Simulation summary

When RuFe₂Ni in P4/mmm is calculated with DFT-LDA, the density of states within about 0.2 eV of the Fermi level is 1.850 states/eV per atom, the spin polarisation near the Fermi level is -26.32 % and the largest spin moment on one atom is 2.419 μB. We ran DFT (PBE) on FePtAuNi in Pmmm (at a pressure of 4 GPa) and found that its density of states within about 0.4 eV of the Fermi level is 0.967 states/eV per atom and its largest spin moment on one atom is 3.170 μB. We ran WC on HfMoCo₂Si₂ in Pmc2₁ ((001) plane strained biaxially by +1.5%, remaining dimensions unchanged) and found that its density of states within about 0.4 eV of the Fermi level is 0.624 states/eV per atom. When PtPd₄NiSi₃ in Pm is calculated with DFT (PBEsol), the formation energy is -0.66 eV per atom. We ran r2SCAN meta-GGA on a 2D sheet of SnPtS₂Se₂ (uniaxial ΔL/L_0 = +2% along the in-plane direction orthogonal to a shortest lattice vector) (remark: doubtful) and found that its electron affinity is 4.62 eV. When ordered Hg₀.₇₅Cd₀.₂₅ in P6₃/mmc is calculated with r2SCAN meta-GGA, the calculated band gap is 0.00 eV. We ran DFT (PBEsol) on ordered Mg₀.₂₅Hg₀.₇₅S in Pm and found that its volume is 24.7 Å³ per atom. We ran DFT (PBE) on a sheet of MoSe2 (-0.5% uniaxial strain along a shortest lattice vector) and found that its mean distance to the nearest neighbour is 2.538 Å, its height between the outermost atoms is 3.344 Å, its shortest distance from Se to its first shell of neighbours is 2.538 Å, its longest distance from Se to its first shell of neighbours is 2.542 Å and its transverse strain in the plane is 0.113 %. When mercuric telluride in P3₂21 (+2.25% (0001) biaxial strain) is calculated with r2SCAN meta-GGA, the volume is 33.9 Å³ per atom. In the lab, unstrained HgTe (F-43m) shows a volume of 34.01 Å³/atom (diffraction). We ran HSE06@PBE on ordered Cd₀.₅Zn₀.₅Cl₂ in C2/m (-1.2% (100) biaxial strain) and found that its calculated band gap is 5.03 eV. When Ca₂ZnN₂ in I4/mmm (+2.4% uniaxial deformation along [110]) is calculated with DFT (PBE), the mean transverse strain is -0.421 %. When LaPrZn₆Si₄ in P6/mmm (+1.2% (0001) biaxial strain) is calculated with DFT (PBEsol) (remark: doubtful), the density of states within about 0.4 eV of the Fermi level is 0.921 states/eV per atom and the energy relative to the unstrained cell is 1.993 meV/atom.